## Sn2Ge3SiN8 [R3m]
optB88-vdW results
conduction-band effective mass: 0.27 mₑ

## Zr₃HfO [Pm3̄m, cubic]
LDA results
lowest zone-center optical phonon frequency (negative if imaginary): 141.7 cm⁻¹

## CrTiSi3C5 [P3m1], -1% biaxial strain in the (0001) plane
r2SCAN results
atomic volume: 11 Å³/atom

## GaTi₂ [Cmcm, orthorhombic]
HISS+SOC results
computed electronic band gap: 0.0 eV

## marcasite-type osmium diantimonide
revTPSS results
atomic volume: 21 Å³/atom
observed: volume = 20.95 Å³/atom (diffraction)

## Zr4CoPd [P4/mmm]
EAM (force field) results
atomic volume: 20 Å³/atom

## NiPt₂Ru₃ [P4/mmm, tetragonal], +0.75% biaxial strain in the (100) plane
MACE-MPA-0 (machine-learned potential) results
lowest zone-center optical phonon frequency (negative if imaginary): 81.73 cm⁻¹

## RhLiSe₂ [P3̄m1, trigonal]
PBEsol results
bulk modulus: 63 GPa

## HfCu3 [Pm-3m]
RPA@PBEsol results
remark: doubtful: it includes the strain energy of another functional's geometry
E_form: 0.1 eV per atom

## ordered Ga₀.₂In₀.₈As₀.₆Sb₀.₄ [R3m, rhombohedral]
PET-MAD-S 1.6 (machine-learned potential) results
atomic volume: 30 Å³/atom

## Rh₂Y₂Mg [Immm, orthorhombic], at 1.5 GPa
PET-OMat-S (machine-learned potential) results
remark: without LO-TO splitting
highest phonon wavenumber at q = 0 (without LO–TO splitting): 317 cm⁻¹

## Nb₃MoC₂N₂ [P4/mmm, tetragonal]
PBEsol results
bulk modulus: 336 GPa

## TiHf₂Sc₆Mg₃ [Cmmm, orthorhombic]
r2SCAN results
mean separation ⟨d⟩ between titanium and its 12 closest neighbors: 3.141 Å

## L12 Mn3Ge [Pm-3m]
HSE06 results
remark: doubtful
lowest zone-center optical phonon frequency (negative if imaginary): 154.2 cm⁻¹

## C15 TaV2 [Fd-3m], -3% uniaxial strain along [110]
mBEEF results
atomic volume: 15 Å³/atom
observed: unstrained TaV2 (Fd-3m): volume = 15.29 Å³/atom (diffraction)

## RuTa₅ [Cmmm, orthorhombic]
r2SCAN results
atomic volume: 17 Å³/atom